First-principles data

Crystal; Space group; System; Method; Remark; Result; expt.
Zr10Ga6C; No. 162; -; PET-OMAD-S (machine-learned potential); -; ΔH_f -0.66 eV atom⁻¹; -
Ga3AlP2Sb2; Amm2; neutral Ga vacancy (site 1 of 2), 32-atom cell, from the pure elements; PET-OMAD-S (machine-learned potential); -; energy of formation 2.24 eV; -
D024 TiPd3; P63/mmc; -; DFT (PBEsol); -; electronic DOS in a window of about ±0.4 eV centered on the Fermi energy 0.482 states/eV per atom; -
Cr4Fe5; No. 139; Co incorporated on the Cr sublattice (Co_Cr), 1 of 12 replaced; r2SCAN meta-GGA; doubtful; "unit cell dimension a 8.612 Å; c-axis length 2.903 Å; avg. dopant–NN distance (14 neighbors) 2.654 Å; per-atom volume change ΔV/V_0 4.386 %"; -
platinum disulfide; No. 61; 2D slab, 3L; sX-LDA; -; calculated band gap E_g 2.07 eV; PtS2 (1T layered, P-3m1): band gap = 1.03 eV (few layers, film, 3.8 nm, 77 K, STS)
Fr4ZnP2; R-3m; neutral Fr vacancy (6-fold site), 28-atom cell, from the pure elements; r2SCAN meta-GGA; -; energy of formation 1.55 eV; -
Ba2SrAu; No. 123; Cs incorporated on the Ba sublattice (Cs_Ba), 1 of 16 replaced; r2SCAN+D4; -; substitution energy E_sub 0.85 eV; -
Ga2S5; No. 87; -; HSE06 hybrid DFT; -; "D_calc 3.322 g/cc; unit cell dimension a 6.952 Å; c-axis length 6.200 Å; mean bond length at the S site for 3-fold coordination 2.345 Å"; -
Ti2MoAl; No. 123; (110)-oriented surface, film thickness 11.4 Å; HSEsol+SOC; doubtful: it includes the strain energy of another functional's geometry; surface formation energy 2.53 J m-2; -
Fe3Ni4; No. 71; -; r2SCAN meta-GGA; -; "unit cell dimension a 2.510 Å; unit-cell edge length b 3.490 Å; c-axis length 17.75 Å; D_calc 8.593 g/cc; avg. NN distance r_NN 2.484 Å; closest atom–atom distance 2.475 Å"; -
InAlTe3; No. 14; (010)-oriented surface, film thickness 12.2 Å; r2SCAN+D4; -; calculated band gap E_g 1.15 eV; -
Hf3Zr2Se10; -; neutral antisite Hf on the Zr sublattice (Hf_Zr) in a sheet, 30-site supercell; HSE06 hybrid DFT; -; electron affinity 4.90 eV; -